| Formula | Space group | Theory | Largest spin moment on one atom [μB] | measured |
|---|---|---|---|---|
| trigonal BaMnO₂ | P3₁21, #152 | HSE06 | 4.442 | - |
| rhombohedral Mn₂O₃ | R-3, #148 | r2SCAN | 4.695 | Mn2O3 (Pbca): ordered moment = 3.5 μB (for Mn, 2 K, neutron powder diffraction) |
| EuAuTeF | P4/nmm | HSE06 | 6.885 | - |
| Hf2VS6 | R-3 | HSE12s | 1.727 | - |